DFT results

GW (G0W0 from PBE) run on NaLiO (F-43m, #216) finished: calculated minimum direct band gap = 4.893 eV
r²SCAN+D3(BJ) run on SiSSe (P1), on the lattice of GeSSe finished: calculated minimum direct band gap = 3.084 eV
WC run on SiO2 (C2221) finished: calculated minimum direct band gap = 5.807 eV [expt.: SiO2 (P42/mnm): optical gap 8.75 eV (single crystal, 290 K, optical absorption threshold)]
rev-vdW-DF2 run on B3N2As (Imm2, #44) finished: calculated minimum direct band gap = 0.195 eV
GW (G0W0 from PBE) run on tetragonal perovskite potassium niobate, -1.5% [110] uniaxial strain finished: calculated minimum direct band gap = 3.705 eV
PBE run on 14H-silicon carbide, biaxially strained by +1.5% in the (10-10) plane finished: calculated minimum direct band gap = 2.875 eV [expt.: unstrained SiC (cubic, F-43m): smallest direct gap 6.0 eV (300 K)]
HSE06 run on Hf2SnO6 (Immm, #71) finished: calculated minimum direct band gap = 3.589 eV
HSEsol run on GeSi3C4 (Cm, #8) finished: calculated minimum direct band gap = 3.699 eV
GW (G0W0 from PBE) run on GaAlAsSb (P3m1, #156), biaxially strained by -0.8% in the (0001) plane finished: calculated minimum direct band gap = 0.848 eV
vdW-DF-cx run on In2SeS (P-6m2, #187) finished: calculated minimum direct band gap = 0.470 eV
HSE06@PBE run on rubidium trisulfide (Cmc2_1, #36), biaxially strained by -0.5% in the (100) plane finished: calculated minimum direct band gap = 2.370 eV
WC run on argutite (germanium dioxide), -3.6% [001] uniaxial strain finished: calculated minimum direct band gap = 1.938 eV [expt.: unstrained GeO2 (rutile, P42/mnm): band gap 4.68 eV]
PW91 run on Ga3Al3As2Sb4 (Cm, #8) finished: calculated minimum direct band gap = 0.422 eV
PBE run on Mg4SnN4 (P-43m, #215) finished: calculated minimum direct band gap = 0.676 eV
RPBE run on B2 rubidium chloride finished: calculated minimum direct band gap = 4.896 eV [expt.: RbCl (NaCl type, Fm-3m): band gap 8.2 eV]
HSE06 run on trigonal selenium, at a pressure of 1 GPa finished: calculated minimum direct band gap = 0.993 eV [expt.: Se (P3221) at ambient pressure: smallest direct gap 1.95 eV (at an unstated temperature)]
HSE06@PBE run on Ga3InO6 (R3) finished: calculated minimum direct band gap = 3.891 eV [expt.: In0.5Ga1.5O3 (alloy, monoclinic beta-Ga2O3 type (dominant), C2/m): band gap 4.55 eV (film)]
HSE06 run on ScGe2SbS5 (P3m1) finished: calculated minimum direct band gap = 1.091 eV
PBEsol run on SbNbO4 (Pna2_1, #33), biaxially strained by +1% in the (001) plane finished: calculated minimum direct band gap = 2.789 eV [expt.: unstrained SbNbO4 (Pna21): band gap 3.1 eV (powder)]
HSE06@PBE run on lead metastannate (Amm2, #38) finished: calculated minimum direct band gap = 3.511 eV [expt.: PbSnO3 (Fd-3m): band gap 2.8 eV (powder, UV-vis diffuse reflectance)]
HSE06 run on Cs2LiAlI6 (P4/mmm, #123) finished: calculated minimum direct band gap = 1.259 eV
PBE+D3(BJ) run on Mo2SSe3 (P-3m1, #164), (0001) in-plane biaxial strain of +1.6%, no out-of-plane cell relaxation finished: calculated minimum direct band gap = 1.284 eV
HSE06@PBE run on Ga3AlN4 (Pm, #6), +1.2% [010] uniaxial strain finished: calculated minimum direct band gap = 3.678 eV [expt.: Ga3AlN4 (alloy, P63mc): band gap 3.95 eV (film, 106 nm, 300 K, spectroscopic ellipsometry)]
PBE run on BaFCl (F-43m, #216) finished: calculated minimum direct band gap = 6.233 eV
PBE run on CaScBiTe2Se2 (P2/m, #10), constrained to the CaYScTe2Se2 lattice finished: calculated minimum direct band gap = 0.737 eV
PBE0 run on Ca3Ti2SnO9 (P4/mmm) finished: calculated minimum direct band gap = 4.638 eV
PBE+D3(BJ) run on GaAlO3 (Cm, #8), biaxially strained by -0.5% in the (001) plane finished: calculated minimum direct band gap = 3.118 eV [expt.: GaAlO3 (alloy, R-3c): band gap 6.45 eV (film, XPS energy-loss onset)]
HSEsol run on YSc2InN4 (I4/mmm), +6.75% shear strain between [110] and [001] finished: calculated minimum direct band gap = 1.529 eV
r²SCANh run on Pb2HfTiO6 (P4mm, #99), biaxially strained by +0.75% in the (100) plane finished: calculated minimum direct band gap = 4.020 eV
PBEsol run on Sr2TiSnO6 (P4/mmm, #123) finished: calculated minimum direct band gap = 2.348 eV
HSE06@PBE run on Sr2Ta2O7 (Fd-3m) finished: calculated minimum direct band gap = 3.535 eV [expt.: Sr2Ta2O7 (Cmcm): band gap 4.6 eV (powder)]
r²SCAN run on Zn4Te3Se (P-43m, #215) finished: calculated minimum direct band gap = 1.574 eV